formula & space group & case & experiment & method & calculated minimum direct energy gap [eV] \\
\hline
MgWO4 & C2/c & - & MgWO4 (wolframite, P2/c): band gap 4.06 eV (direct, optical absorption) & HSE06+D3 & 5.537 \\
Bi2Se2Te (100) surface & Immm & slab thickness = 10.6 Å & bulk Bi2Se2Te (alloy, R-3m): band gap 0.25 eV (ARPES at 10-80 K) & r²SCAN+rVV10 & 0.604 \\